{"formula": "In2AlAs2Sb", "sg": "I-4m2, #119", "case": "at a pressure of 4.5 GPa", "xc": "PET-MAD-S 1.6 (machine-learned potential)", "lattice thermal conductivity at 300 K, averaged over x, y and z [W/m-K]": 8.796, "phonon thermal conductivity perpendicular to the c-axis at 300 K [W/m-K]": 10.14, "κ_l,avg (300 K, no isotope scattering) [W/m-K]": 8.818}
{"formula": "LaMoGeN", "sg": "P4/nmm, #129", "xc": "DFT-r2SCAN", "N(E) within ~0.2 eV of E_F [states/eV per atom]": 0.317}
{"formula": "SrLa2Au", "sg": "P4mm, #99", "xc": "PET-OMat-S (machine-learned potential)", "remark": "without LO-TO splitting", "top zone-centre optical mode [cm⁻¹]": 107}
{"formula": "Mg2Sn2Se3Te", "sg": "Cm, #8", "case": "-2% (100) biaxial strain", "xc": "DFT-r2SCAN", "strain energy E_s [meV atom⁻¹]": 4.667, "average in-plane stress (tensile positive) [GPa]": -1.451}
{"formula": "chalcopyrite copper indium selenide", "case": "uniaxial strain ∥ [110]: -1.6%", "xc": "DFT-PBEsol", "lowest optical-branch frequency at the BZ center (negative for an imaginary mode) [cm⁻¹]": 55.99, "lattice thermal conductivity at 300 K, averaged over x, y and z [W/m-K]": 7.557, "phonon thermal conductivity perpendicular to the c-axis at 300 K [W/m-K]": 7.468, "phonon thermal conductivity along the c-axis at 300 K [W/m-K]": 7.737, "κ_l,avg (300 K, no isotope scattering) [W/m-K]": 7.623, "lab value": "unstrained CuInSe2 (I-42d): thermal conductivity = 0.086 W/(cm K), or 8.6 W/(m K) (273 K), thermal conductivity = 4.6 W/(m K) (300 K); unstrained CuInSe2 (chalcopyrite, I-42d): thermal conductivity = 0.086 W/(cm K)"}
{"formula": "Zn2CdO3", "sg": "Immm, #71", "xc": "DFT-PBEsol", "N(E) within ~0.2 eV of E_F [states/eV per atom]": 0.105}
{"formula": "KClF6", "sg": "R-3, #148", "case": "+2.25% [11-20] uniaxial strain, lateral dimensions fixed", "xc": "HSE06+BSE", "E_b (lowest direct exciton) [eV]": 2.837, "E_X (lowest bright state) [eV]": 2.467}
{"formula": "HfAgZn2", "sg": "F-43m, #216", "xc": "DFT-PBEsol", "N(E) within ~0.2 eV of E_F [states/eV per atom]": 0.351, "average electron speed at the Fermi level [10⁵ m/s]": 6.853, "Hill-averaged shear modulus G_H [GPa]": 27.25, "Young's modulus (Voigt–Reuss–Hill average) [GPa]": 76.13, "elastic tensor component C11 [GPa]": 136.9, "elastic tensor component C12 [GPa]": 116.1}
{"formula": "MgZnO2", "sg": "P4/mmm, #123", "xc": "PBEsol+D3", "volume [Å3/atom]": 9.4}
{"formula": "Ta2GaB", "sg": "R3m, #160", "case": "keeping the Ta2GaC lattice", "xc": "PET-OMAD-S (machine-learned potential)", "lowest optical-branch frequency at the BZ center (negative for an imaginary mode) [cm⁻¹]": 116.1}
{"formula": "MgIn2Se3S", "sg": "P1, #1", "xc": "DFT-PBEsol", "volume [Å3/atom]": 27.1}
{"formula": "FrK3Cl4", "sg": "Cmmm, #65", "xc": "DFT-r2SCAN", "formation energy [eV per atom]": -2.19}